DFT results

## pyrochroite H₂MnO₂, two-dimensional (2D) nanosheet, 1 layer
hybrid DFT (HSE06) results
remark: not the ground state
electron affinity: 1.42 eV

## Co₃Ni₃P₄ (Pmm2), neutral phosphorus-on-cobalt antisite defect (PCo) (site 2 of 2), 30-atom cell, from the pure elements
DFT (r2SCAN) results
formation energy: 2.85 eV

## Al₃P₂As(100) slab (Imm2), 11.8 Å film
HSE06@PBE results
computed band gap: 1.90 eV

## BiSb (R3m), (11-20) surface, 11.2 Å film
DFT (PBE) results
computed smallest direct gap: 0.309 eV

## C₄Si(10-11) slab (R-3m), 9.5 Å film
hybrid DFT (HSE06) results
computed band gap: 0.00 eV

## NbVO5 (Cm), neutral Nb-on-V antisite, 28-atom cell, from the pure elements
DFT (r2SCAN) results
formation energy: -1.36 eV

## wurtzite CdTe (P63mc), (11-20) surface, 11.5 Å film
DFT (LDA) results
remark: doubtful: it includes the strain energy of another functional's geometry
surface energy: 0.31 J/m2

## Ge2STe (Cm), neutral Te-on-S antisite (site 1 of 2), 32-atom cell, from the pure elements
DFT (PBE) results
remark: doubtful: it includes the strain energy of another functional's geometry
formation energy: 0.73 eV

## barium aluminum niobate (P4/mmm), neutral oxygen-site vacancy (VO) (next to 2 Nb), 30-atom cell, from the pure elements
DFT (PBEsol) results
remark: doubtful: it includes the strain energy of another functional's geometry
formation energy: 5.56 eV

## ordered YTiGe₀.₅Si₀.₅ (P4mm), neutral silicon-site vacancy (VSi), 24-atom cell
DFT (LDA) results
mean outward shift of the defect site's first shell of neighbours: 0.013 Å
largest shift of a host atom: 0.026 Å

## B-phase vanadium(IV) oxide(100) slab, 11.5 Å film
DFT (PBE) results
density of states within about 0.4 eV of the Fermi level: 0.414 states/eV per atom
spin polarisation near the Fermi level: 80.84 %
largest spin moment on one atom: 1.062 μB

## Cs2PtBr6, (110) film, about 8 Å thick (on the ordered crystal's own axes), with F for the outermost Br
DFT (PBE) results
electron affinity: 4.14 eV

## Bi3Se4 (R-3m), As substituting for Bi (site 1 of 2), 1 in 12
r2SCAN+rVV10 results
density of states within about 0.4 eV of the Fermi level: 0.329 states/eV per atom

## ordered Zr₀.₅Ti₀.₅Si, (100)-oriented film, about 7 Å thick (on the ordered crystal's own axes), with Ta for the outermost Ti
RPBE results
remark: doubtful: the average over energy may be far from the value at the Fermi level itself, and can even change the other way
density of states within about 0.2 eV of the Fermi level: 0.621 states/eV per atom

## ordered TiSi₀.₈₇₅Ge₀.₁₂₅ (C2/m)
DFT (PBEsol) results
density of states within about 0.4 eV of the Fermi level: 0.611 states/eV per atom

## GdFe₂Ge₂ (I4/mmm)
MACE-MPA-0 (machine-learned potential) results
remark: doubtful: it relaxed to a cell whose proportions differ from the given one's by over 8%
formation energy: -0.45 eV/atom

## NaCl-type thorium monoarsenide
PET-MAD-S 1.6 (machine-learned potential) results
volume: 27.2 Å³/atom
experiment: volume = 26.62 Å³/atom (diffraction)

## MnP-type platinum monogermanide
SevenNet-l3i5 (machine-learned potential) results
volume: 16.9 Å³/atom
experiment: volume = 16.14 Å³/atom (diffraction)

## ordered Ga₀.₅Al₀.₅As (P3m1), germanium at the aluminum position (GeAl) (site 2 of 3), 8.33% Ge
WC results
remark: doubtful: the moment doesn't fit the electron count, so bands are partly filled on this k-mesh
net spin moment of the cell: 0.579 μB
largest spin moment on one atom: 0.102 μB

## ordered Mo₀.₇₅W₀.₂₅Si₂(010) slab (Immm), 3.9 Å film
DFT (PBE) results
work function: 4.44 eV

## ilmenite-type potassium metaantimonate(10-11) slab, 4.5 Å film
DFT (PBEsol) results
ionization potential: 5.71 eV

## Nb3Te4 (P63/m)
optB88-vdW results
remark: doubtful: it includes the strain energy of another functional's geometry
formation energy: -0.37 eV/atom

## In4Al2As5Sb (Cm), neutral Sb-on-As antisite (site 4 of 5), 36-atom cell, from the pure elements
PET-OMat-S+D3(BJ) (machine-learned potential) results
formation energy: 0.56 eV

## BiSbTe₃, arsenic at the tellurium position (AsTe) (next to 2 Bi and 1 Sb) in a sheet, 1 in 12
optB88-vdW results
work function: 5.33 eV